Simulation summary

Compound; Space group; Case; Method; Remark; Result; lab value
wurtzite CdTe; -; under uniaxial strain of +1.5% in the [1-100] direction, other dimensions fixed; Stillinger-Weber (force field); without LO-TO splitting; highest Γ-point phonon frequency 168 cm^-1; unstrained CdTe (F-43m): highest zone-centre phonon = 141 cm⁻¹ (Raman scattering)
tetragonal ordered GaP0.5As0.5; P-4m2, no. 115; -; DFT-r2SCAN; -; wavenumber of the lowest-lying optical phonon at the Brillouin zone centre (negative if imaginary) 75.31 cm^-1; -